{"compound": "CrB", "space_group": "Cmcm", "method": "vdW-DF3-opt2", "magnetic moment per atom [μB per atom]": 0.00}
{"compound": "half-Heusler SnPtTi", "space_group": "F-43m", "method": "SCAN", "average volume per atom [Å³ per atom]": 19.4, "measured": "volume 19.48 Å³/atom (diffraction)"}
{"compound": "chalcopyrite GaAgSe2", "space_group": "I-42d", "system": "on the r2SCAN structure", "method": "PBEsol with ACBN0's U's", "theoretical band gap [eV]": 1.11, "measured": "band gap 1.8 eV (chalcopyrite, 298 K)"}
{"compound": "HfRh3", "space_group": "Pm-3m", "method": "LDA", "longitudinal acoustic velocity (vL) [km/s]": 5.64, "transverse elastic wave velocity [km/s]": 3.11, "TD [K]": 420, "measured": "Debye temperature 400 K (calorimetric, annealed 3 h at 1700 C)"}